First-principles data

* monoclinic LiO₈ (C2), biaxial ε∥ = -1.6%, (001) plane: DFT-r2SCAN V/N 10 A^3/atom
* tetragonal AlLaRu₂Ge₂ (P4mm): r²SCAN+rVV10 V/N 20 A^3/atom
* tetragonal magnesium selenate (I4̄), biaxial ε∥ = -0.75%, (001) plane: SevenNet-l3i5+D3(BJ) (machine-learned potential) V/N 18 A^3/atom
* trigonal RbAlGeBr₆ (P312): DFT-r2SCAN V/N 35 A^3/atom
* orthorhombic ordered In₀.₅Al₀.₅P₀.₅As₀.₅ (Pmm2), -1.5% [001] uniaxial strain: DFT-HSE06 V/N 24 A^3/atom
* orthorhombic Cu₃ScS₄ (Cmmm): vdW-DF-C09 V/N 15 A^3/atom
* Pd (Fm-3m): DFT-r2SCAN V/N 15 A^3/atom; vs experiment: volume 14.71 Å³/atom (diffraction)
* Zr4PtGa (I422): vdW-DF-C09 V/N 20 A^3/atom
* monoclinic BaHCl₂ (P2/m): DFT-r2SCAN V/N 25 A^3/atom
* tetragonal MgAg₂Cu (I4/mmm), biaxial ε∥ = -2.4%, (110) plane: PET-OMAD-S (machine-learned potential) V/N 15 A^3/atom
* Sr4ZnMg (P4/mmm): HSE12s V/N 41 A^3/atom
* tetragonal Ti₂NiAu (P4mm), biaxial ε∥ = -1.2%, (100) plane: DFT (LDA) V/N 14 A^3/atom
* orthorhombic MgHg₂S₃ (Cmc2₁): DFT-r2SCAN V/N 25 A^3/atom
* tetragonal zinc silicon phosphide (P4̄m2): LAK V/N 19 A^3/atom
* monoclinic barium pernitride (C2/c): r²SCAN-L V/N 18 A^3/atom; vs experiment: volume 18.37 Å³/atom (295 K, diffraction)
* LuGaCO (R-3m): DFT-HSE06 V/N 13 A^3/atom